RuAl5 (P2/m); PET-OMat-S (machine-learned potential); min. optical phonon freq. at Γ (imag. as negative): 124.5 cm^-1
2H-germanium, +2% uniaxial deformation along [1-100]; r2SCAN meta-GGA (remark: without LO-TO splitting); highest phonon wavenumber at q = 0 (without LO–TO splitting): 294 cm^-1 [measured: unstrained Ge (4-layer polytype, P63/mmc): highest zone-centre phonon 299 cm⁻¹ (powder, Raman)]